Computed values

Compound & Symmetry & Case & Method & Remark & Result & lab value \\
\hline
HgInBr$_{4}$ & #2 & using the HgGaBr$_{4}$ cell parameters & r2SCAN+rVV10 & - & m$_{e}$* 0.82 m₀ & - \\
ordered In$_{2}$SSe$_{1.5}$Te$_{0.5}$ & #6 & - & HLE17 & doubtful & hole effective mass m$_{h}$* harmonically averaged over directions 0.599 m₀ & - \\
TaCu$_{5}$ & #189 & under uniaxial strain of +1% in the [0001] direction & r2SCAN & - & cell volume per atom 12.7 Å³ per atom & - \\
IrCuAl$_{2}$ & #67 & - & HSEsol & - & cell volume per atom 13.1 Å³ per atom & - \\
Gd$_{2}$Ag$_{2}$In & #127 & - & LDA+U+SOC & - & mean density of states in a window of roughly ±0.2 eV centred on E$_{F}$ 0.702 states/eV per atom; maximum site-projected spin moment 6.943 μ_B; largest single-atom μ$_{orb}$ (magnitude) 0.002 μ_B & - \\
C34H42N6NiS4 & P-1 & at 2 GPa & optB88-vdW+U & doubtful: the cell isn't fully relaxed & cell volume per atom 8.7 Å³ per atom & C34H42N6NiS4 (P-1) at ambient pressure: volume = 10.96 Å³/atom (296 K, diffraction) \\
CaAlGe & #187 & - & PBEsol & without LO-TO splitting & highest phonon wavenumber at q = 0 (without LO–TO splitting) 376 1/cm & - \\
triclinic CaGe$_{2}$O$_{5}$ & - & external pressure of 12 GPa & PET-OMat-S+D3(BJ) (machine-learned potential) & - & cell volume per atom 10.6 Å³ per atom & CaGe2O5 (P-1) at ambient pressure: volume = 11.35 Å³/atom (diffraction) \\
CsRb$_{4}$CuSb$_{2}$ & #166 & [0001], [1$\bar{1}$00] shear strain component = +0.75% & vdW-DF-cx & - & strain-induced change in total energy 0.009 meV/atom; shearing stress 0.010 GPa & - \\
Zr$_{2}$Ni$_{4}$GaSb & #164 & - & PBEsol & - & bulk modulus K 166 GPa & - \\
Sr$_{3}$Mg$_{2}$Li$_{2}$As$_{4}$ & #164 & - & WC & - & m$_{e}$* 0.35 m₀ & - \\
BaAg$_{2}$GeS$_{4}$ & #23 & - & PBEsol & - & θ$_{D}$ from elastic constants 221.5 K & - \\